{"compound": "BaAg3In", "space_group": "I4mm", "system": "(100) surface, 5.0 Å film", "method": "r²SCAN+SOC", "remark": "doubtful: it includes the strain energy of another functional's geometry", "surface energy [J/m^2]": 0.65}
{"compound": "monoclinic magnesium cadmium zinc oxide (MgCd2ZnO4)", "space_group": "No. 8", "system": "indium substituting for magnesium (site 1 of 2), 1 of 4 replaced", "method": "rMS-RPBEl", "computed largest energy gap near the Fermi level [eV]": 0.430, "computed energy separation between the highest filled and lowest empty states [eV]": 0.000}
{"compound": "orthorhombic HfAl2Ga intermetallic", "space_group": "No. 22", "method": "BEEF-vdW", "remark": "doubtful", "imaginary part of the refractive index at 589 nm": 2.638}
{"compound": "CsCl-type TiCo", "method": "DFT-LDA", "mean density of states in a window of roughly ±0.4 eV centred on E_F [states/eV per atom]": 1.360, "highest spin magnetic moment among all atomic sites [μ_B]": 0.001}
{"compound": "tetragonal Sr4SbP2", "space_group": "No. 122", "system": "neutral phosphorus vacancy, 28 atoms per supercell, pure elements as reference", "method": "r2SCAN meta-GGA", "formation energy E_f [eV]": 0.20}
{"compound": "orthorhombic zirconium tantalum silicide (Zr3TaSi2)", "space_group": "No. 42", "method": "r2SCAN meta-GGA", "heat of formation [eV atom⁻¹]": -0.77}
{"compound": "tetragonal potassium sodium vanadium oxide (KNa2VO4)", "space_group": "No. 121", "system": "(100)-oriented surface, 5.7 Å thin film", "method": "HSE03", "computed min. direct gap [eV]": 4.679}
{"compound": "Tl3PO4", "space_group": "P63", "method": "r2SCAN meta-GGA", "volume per atom [Å3/atom]": 19.8}
{"compound": "rhombohedral CaIrGaAl intermetallic", "space_group": "No. 160", "system": "neutral gallium vacancy, 52 atoms per supercell, pure elements as reference", "method": "HSE06 hybrid DFT", "remark": "doubtful: it includes the strain energy of another functional's geometry", "formation energy E_f [eV]": 1.93}
{"compound": "monoclinic ordered In0.25Ga0.75S", "space_group": "No. 8", "method": "DFT-LDA", "remark": "doubtful: it includes the strain energy of another functional's geometry", "mixing energy relative to GaS and InS in the P63/mmc structure [meV atom⁻¹]": 18.71}
{"compound": "rhombohedral CoNiAl6 intermetallic", "space_group": "No. 160", "system": "(11-20)-oriented surface, 4.1 Å thin film", "method": "r²SCAN+rVV10", "remark": "doubtful: it includes the strain energy of another functional's geometry", "surface energy [J/m^2]": 1.47}
{"compound": "purple plague (AuAl2)", "space_group": "Fm-3m", "method": "PET-OMat-S (machine-learned potential)", "volume per atom [Å3/atom]": 18.5, "measured": "volume 18.00 Å³/atom (diffraction)"}